{"compound": "MgTiIrGa", "space_group": "F-43m", "method": "r2SCAN meta-GGA", "harmonic mean of the directional hole effective masses [m0]": 0.678}
{"compound": "Sr2Ag2PSb", "space_group": "P-6m2", "system": "at a pressure of 2 GPa", "method": "r2SCAN meta-GGA", "remark": "doubtful: the gap is so narrow that the bands may be crossed or inverted", "calculated minimum vertical band gap [eV]": 0.059}
{"compound": "Au4B", "space_group": "R-3m", "method": "HSE06 hybrid DFT", "calculated band gap Eg [eV]": 0.00}
{"compound": "NiAl2S4", "space_group": "C2/m", "method": "r2SCAN meta-GGA", "net magnetic moment μ [μB per atom]": 0.00}
{"compound": "15R-ZnS", "space_group": "R3m", "system": "+4.5% biaxial strain in the (0001) plane", "measured": "unstrained ZnS (15-layer polytype, R3m): volume = 19.85 Å³/atom (diffraction)", "method": "GGA-PBEsol", "volume per atom [Å³/atom]": 20.4}
{"compound": "Mg7Pb", "space_group": "P-6m2", "method": "SCAN", "ΔEf [eV/atom]": -0.06}
{"compound": "CaInSn", "space_group": "P63/mmc", "method": "GGA-PBEsol", "volumetric mass density [g/cm^3]": 5.826, "average nearest-neighbor distance [angstrom]": 3.113, "lattice parameter along the a axis [angstrom]": 5.173, "lattice parameter c [angstrom]": 6.731, "average In-site bond length (3 nearest neighbors) [angstrom]": 2.986}
{"compound": "Rb2Al2As2O", "space_group": "C2/m", "method": "HSE06 hybrid DFT", "calculated band gap Eg [eV]": 2.62}